DFT results

trigonal Cs3Bi2Br9 | r2SCAN+rVV10 | volume 38 Å³/atom; vs experimental value: volume = 38.79 Å³/atom (diffraction)
MgNbN2 (P63/mmc) | r²SCAN | volume 10 Å³/atom
Tl2PtSiSe4 (I4/mcm) | r2SCAN+rVV10 | volume 26 Å³/atom
CaZr2S3 (P-3m1) | r2SCAN+rVV10 | volume 19 Å³/atom
NaAlS2 (I4/mcm) | PBEsol | volume 19 Å³/atom
BaPt2Zn3In6 (P6/mmm) | r²SCAN | volume 22 Å³/atom
SrCa2Tl3 (P4/mmm) | r²SCAN | volume 30 Å³/atom
PtTl2 (Fm-3m) | r²SCAN | volume 25 Å³/atom; vs experimental value: PtTl2 (I4/mcm): volume = 21.58 Å³/atom (diffraction)
Tl2WO3F2 (Pmm2) | r²SCAN | volume 20 Å³/atom
V4AlGeC2 (P-3m1) | r²SCAN | volume 12 Å³/atom
Zr2Be2SiB (Pmmn) | r²SCAN | volume 13 Å³/atom
Ba5Tl5Pb (P-6m2) | r²SCAN | volume 38 Å³/atom
K3Sb7 (R3m) | r2SCAN+rVV10 | volume 38 Å³/atom
double perovskite Sr2MgWO6 (I4/m) | r²SCAN | volume 12 Å³/atom
TiCoAl5 (P4/mmm) | PBEsol | volume 15 Å³/atom
NbMoTe2Se2 (P-6m2) | rev-vdW-DF2 | volume 23 Å³/atom
Li2LaAl4 (R-3m) | PBEsol | volume 20 Å³/atom
SrAg2Sn2Te4 (R-3m) | r2SCAN+rVV10 | volume 31 Å³/atom
K2MgF4 (I4/mmm) | optB86b-vdW | volume 15 Å³/atom
SrSbS2Cl (Pnma) | r2SCAN+rVV10 | volume 26 Å³/atom
RbSbS2 (P-1) | r²SCAN | volume 31 Å³/atom; vs experimental value: RbSbS2 (P1): volume = 29.52 Å³/atom (diffraction)
Sc2Co (I4/mcm) | r²SCAN | volume 19 Å³/atom; vs experimental value: volume = 19.04 Å³/atom (diffraction)
BiSnTe (P-3m1) | r2SCAN+rVV10 | volume 34 Å³/atom
RbCdAs3O6 (Pbcm) | r²SCAN | volume 20 Å³/atom
POF3 (P-3m1) | r2SCAN+rVV10 | volume 14 Å³/atom
MoAlSi (P3_212) | r²SCAN | volume 14 Å³/atom
Na2HgSiTe4 (I-42m) | HSE06 | volume 36 Å³/atom
CaTi3Sb4 (Fmmm) | PBEsol | volume 22 Å³/atom
Tl4HgBr6 (Im-3m) | r2SCAN+rVV10 | volume 36 Å³/atom; vs experimental value: Tl4HgBr6 (P4/mnc): volume = 32.29 Å³/atom (diffraction)
Li2TlCu2Te3 (P-4m2), spin-restricted | r²SCAN | volume 24 Å³/atom
Cs3Ir2Br9 (P6_3/mmc) | r²SCAN | volume 34 Å³/atom
Ge4H4Se (Pm) | optB86b-vdW | volume 20 Å³/atom